Computed values

Formula  Symmetry  System  measured  Theory  Result
trigonal MoSiN2S  P3m1, no. 156  -  -  r2SCAN+rVV10  calculated band gap 2.02 eV
monoclinic HfO2  P21/c  -  density = 10.108 g/cm³ (monoclinic, baddeleyite type, 298 K, X-ray density), cohesive energy = 7.81 eV per atom (monoclinic, atomization enthalpy at 298 K, thermochemical cycle)  r2SCAN  density 10.10 g/cm³; energy above competing phases -389 meV/atom; cohesive energy 7.82 eV/atom
orthorhombic lanthanum cobaltite  Pnma, no. 62  -  LaCoO3 (R-3c): density = 7.28 g/cm³ (298 K, theoretical density from lattice constants)  r2SCAN+U  density 7.06 g/cm³; energy above competing phases 9 meV/atom; states at Fermi level 0.11 per eV per atom
α-bismuth monoiodide  -  -  band gap = 0.17 eV (roughly, a direct gap, at 80 K, by angle-resolved photoemission, on a single crystal)  HSE06  calculated least direct gap 1.22 eV
Ac2Fe2O3Se2  I4/mmm  -  -  HSE06  calculated band gap 2.86 eV
monoclinic nickel tungstate  -  -  volume = 10.65 Å³/atom (diffraction)  r2SCAN+rVV10  volume 10.5 Å³ per atom
tetragonal silver perrhenate  I4_1/a, no. 88  -  -  r2SCAN+rVV10  shear modulus 16 GPa; Young's modulus 44 GPa
α-lithium magnesium nitride  F-43m, no. 216  non-spin-polarized  LiMgN (alloy, Fm-3m): band gap = 3.3 eV  r2SCAN  calculated least direct gap 3.10 eV